Calculated properties

beta-V$_{2}$O$_{5}$ (No. 11); rVV10 (remark: without LO-TO splitting); ω$_{max}$(Γ): 1045 cm-1 [expt.: highest zone-centre phonon = 1017 cm⁻¹ (powder, Raman spectroscopy)]
Mo$_{3}$Se$_{3}$S$_{2}$Te (No. 1); r2SCAN+rVV10 (remark: without LO-TO splitting); ω$_{max}$(Γ): 455 cm-1
Ca$_{2}$Rh$_{3}$Cd (No. 166), at the lattice parameters of Ca$_{2}$Rh$_{3}$Zn; DFT (r2SCAN) (remark: without LO-TO splitting); ω$_{max}$(Γ): 311 cm-1
Ti$_{6}$HfNb$_{2}$In$_{3}$ (No. 65), biaxially strained by -2.4% in the (001) plane; DFT (r2SCAN) (remark: without LO-TO splitting); ω$_{max}$(Γ): 253 cm-1
ramsdellite TiO$_{2}$, external pressure of 5 GPa; GFN1-xTB (tight binding) (remark: without LO-TO splitting); ω$_{max}$(Γ): 771 cm-1 [expt.: TiO2 (P42/mnm) at ambient pressure: highest zone-centre phonon = 828 cm⁻¹ (300 K, polarised Raman)]
AgCd$_{2}$TlSe$_{4}$ (No. 121); DFT (r2SCAN) (remark: without LO-TO splitting); ω$_{max}$(Γ): 186 cm-1
Cs$_{2}$Ga$_{2}$SeTe$_{3}$ (No. 5); SevenNet-l3i5 (machine-learned potential) (remark: without LO-TO splitting); ω$_{max}$(Γ): 212 cm-1
SnSe (No. 156), biaxially strained by -2.4% in the (0001) plane; DFT (LDA) (remark: doubtful: it relaxed to a cell whose proportions differ from the given one's by over 8%; without LO-TO splitting); ω$_{max}$(Γ): 172 cm-1
CuZn$_{2}$Al (No. 25); PET-OMAD-S (machine-learned potential) (remark: without LO-TO splitting); ω$_{max}$(Γ): 290 cm-1
fluorite-type PtAl$_{2}$ (No. 225); hybrid DFT (HSE06) (remark: without LO-TO splitting); ω$_{max}$(Γ): 296 cm-1
GaAl$_{4}$N$_{5}$ (No. 87), external pressure of 4 GPa; DFT-PBEsol (remark: without LO-TO splitting); ω$_{max}$(Γ): 701 cm-1
TaAg$_{2}$In (No. 99); PET-OMAD-S (machine-learned potential) (remark: without LO-TO splitting); ω$_{max}$(Γ): 177 cm-1
MnP-type PdSi (No. 62), biaxially strained by -3% in the (001) plane; DFT-PBEsol (remark: without LO-TO splitting); ω$_{max}$(Γ): 400 cm-1
TaNbMoP3 (R3); hybrid DFT (HSE06) (remark: without LO-TO splitting); ω$_{max}$(Γ): 404 cm-1
Ga$_{4}$P$_{2}$AsSb (No. 156), -2% uniaxial strain parallel to [1-100]; DFT (r2SCAN) (remark: without LO-TO splitting); ω$_{max}$(Γ): 369 cm-1
Sr$_{4}$ZnCdP$_{2}$As$_{2}$ (No. 6); SevenNet-l3i5 (machine-learned potential) (remark: without LO-TO splitting); ω$_{max}$(Γ): 327 cm-1
Sn$_{3}$Si$_{5}$ (No. 121); SevenNet-0 (machine-learned potential) (remark: without LO-TO splitting); ω$_{max}$(Γ): 407 cm-1
La3YS6 (P3m1), -1.5% biaxial strain in the (11-20) plane; DFT-PBEsol (remark: without LO-TO splitting); ω$_{max}$(Γ): 299 cm-1
TaSi5C6 (P3m1); GFN1-xTB (tight binding) (remark: without LO-TO splitting); ω$_{max}$(Γ): 813 cm-1
YSc$_{2}$AlN$_{4}$ (No. 166), external pressure of 6 GPa; DFT (r2SCAN) (remark: without LO-TO splitting); ω$_{max}$(Γ): 706 cm-1
ScGa$_{2}$AlO$_{6}$ (No. 148); DFT (r2SCAN) (remark: without LO-TO splitting); ω$_{max}$(Γ): 704 cm-1
Zr$_{3}$SeS$_{5}$ (No. 146), biaxially strained by -1% in the (0001) plane; PET-OMAD-S+D3(BJ) (machine-learned potential) (remark: without LO-TO splitting); ω$_{max}$(Γ): 344 cm-1
LaAg$_{2}$Al$_{2}$ (No. 139), external pressure of 1.5 GPa; PET-OMAD-S (machine-learned potential) (remark: doubtful: it relaxed to a cell whose proportions differ from the given one's by over 8%; without LO-TO splitting); ω$_{max}$(Γ): 350 cm-1
Ga$_{2}$O$_{3}$ (No. 206), external pressure of 6 GPa; r2SCAN+D3(BJ) (remark: without LO-TO splitting); ω$_{max}$(Γ): 757 cm-1 [expt.: Ga2O3 (β, C2/m) at ambient pressure: highest zone-centre phonon = 766.7 cm⁻¹ (298 K, Ag(10), highest Raman-active mode)]